Computed values

Q: What does HSE06+D3(BJ) give for BiRhCl6 (space group C2) (remark: without LO-TO splitting)?
A: The highest optical phonon frequency at Γ is 325 cm⁻¹.

Task: estimate the HSE result for Rb2LiIrCl6 (space group I4/m, no. 87) (remark: doubtful; without LO-TO splitting).
Answer: highest optical phonon frequency at Γ 335 cm⁻¹

Task: estimate the r²SCAN result for Ba2Te2Se3S (space group Fmm2, no. 42).
Answer: mean interatomic distance between sulfur and its 2 nearest neighbouring atoms 2.674 Å

Q: What does GGA-PBEsol give for Y6MoO12 (space group R-3, no. 148) (ε_[11-20] = +3%, uniaxial)?
A: The ε(0) is 32.7.

Task: estimate the SOGGA result for RbVOBr4 (space group C2).
Answer: heat of formation -1.43 eV atom⁻¹

Q: What does PET-OMAD-S (machine-learned potential) give for W2Nb (space group Cmcm, no. 63) (+1.2% (100) biaxial strain) (remark: without LO-TO splitting)?
A: The highest optical phonon frequency at Γ is 240 cm⁻¹.

Task: estimate the GGA-PBEsol result for W5Ti3 (space group P-4m2) (remark: doubtful).
Answer: N(E) within ~0.2 eV of E_F 1.012 states/eV per atom

Q: What does r²SCAN give for Hf4WCr (space group P4/mmm, no. 123)?
A: The heat of formation is 0.17 eV atom⁻¹.

Task: estimate the GGA-PBEsol result for PtAu2Zn (space group P4mm, no. 99).
Answer: θ_D from the mean sound velocity 203.7 K

Q: What does SOGGA give for MgCu2Ga (space group P4/mmm, no. 123)?
A: The N(E) within ~0.2 eV of E_F is 0.266 states/eV per atom, the mean Fermi speed is 10.73 10⁵ m/s, the Voigt–Reuss–Hill shear modulus is 40.06 GPa, the Young's modulus (Voigt–Reuss–Hill average) is 106.3 GPa, the elastic stiffness c11 is 178.0 GPa and the elastic stiffness c12 is 38.17 GPa.

Task: estimate the r²SCAN result for Hg3MgSe2Te2 (space group R3m) (remark: without LO-TO splitting).
Answer: highest optical phonon frequency at Γ 244 cm⁻¹

Task: estimate the r²SCAN result for Au4CuGa (space group Cmmm, no. 65).
Answer: cell parameter a 4.113 Å, unit-cell parameter b 11.35 Å, cell length c 4.146 Å, D_calc 15.80 g/cm³ and average nearest-neighbour interatomic distance 2.703 Å

Task: estimate the GGA-PBEsol result for Zr3In2Si (space group P4/mmm, no. 123).
Answer: lowest q = 0 optical phonon frequency ν_opt (minus sign if imaginary) 63.45 cm⁻¹

Task: estimate the HSE12s result for Pb3Si3Ge2 (space group Pmm2, no. 25).
Answer: computed bandgap 0.00 eV

Task: estimate the HSE result for α-TiPt (sheared by +1.12% between the [100] and [010] axes).
Answer: N(E) within ~0.2 eV of E_F 0.663 states/eV per atom, mean Fermi speed 4.410 10⁵ m/s, ΔE vs. the undeformed cell 0.449 meV/atom and shear component of the stress tensor 0.835 GPa

Q: What does GGA-PBEsol give for InGa4AlN6 (space group P3m1, no. 156)?
A: The elastic stiffness c13 is 93.62 GPa, the elastic stiffness c33 is 364.8 GPa, the elastic stiffness c44 is 77.21 GPa, the Poisson's ratio (Voigt–Reuss–Hill average) is 0.276, the calculated Vickers hardness (empirical relation) is 14.17 GPa and the polycrystalline P-wave velocity is 7.173 km/s.

Q: What does r²SCAN give for CdP2 (space group P6_3/mmc, no. 194) (remark: without LO-TO splitting)?
A: The highest optical phonon frequency at Γ is 537 cm⁻¹.
Experimentally, CdP2 (P43212) has a highest zone-centre phonon of 465.7 cm⁻¹ (single crystal, infrared reflectance).

Task: estimate the AM05 result for Ni4SeO3 (space group I-42m, no. 121).
Answer: volume per atom 11.5 Å³ per atom

Task: estimate the HSE result for ScRhNi2 (space group P4/mmm) (remark: doubtful: it relaxed to a cell whose proportions differ from the given one's by over 8%).
Answer: bulk modulus K 143 GPa

Q: What does MACE-MPA-0 (machine-learned potential) give for MgCd3Se3S (space group R3m, no. 160)?
A: The bulk modulus K is 43 GPa.

Task: estimate the GGA-PBEsol result for CuAg2Al3O6 (space group C2/m) (remark: doubtful).
Answer: hole effective mass (harmonic mean over directions) 2.977 m₀

Q: What does PET-OMAD-S (machine-learned potential) give for In4Ga3As7 (space group R3m, no. 160)?
A: The Voigt–Reuss–Hill shear modulus is 28.50 GPa, the Young's modulus (Voigt–Reuss–Hill average) is 73.18 GPa, the elastic stiffness c11 is 99.17 GPa, the elastic stiffness c12 is 36.27 GPa, the elastic stiffness c13 is 31.57 GPa and the elastic stiffness c33 is 110.5 GPa.

Q: What does PET-OMat-S (machine-learned potential) give for VHfTaO6 (space group P4_2nm, no. 102)?
A: The elastic stiffness c44 is 63.53 GPa, the Poisson's ratio (Voigt–Reuss–Hill average) is 0.321, the polycrystalline P-wave velocity is 6.371 km/s, the transverse elastic wave velocity in the polycrystal is 3.275 km/s and the θ_D from the mean sound velocity is 477.8 K.

Q: What does GGA-PBEsol give for hexagonal HfB2?
A: The volume per atom is 9.7 Å³ per atom.
When it is measured, the volume is 9.90 Å³/atom (diffraction).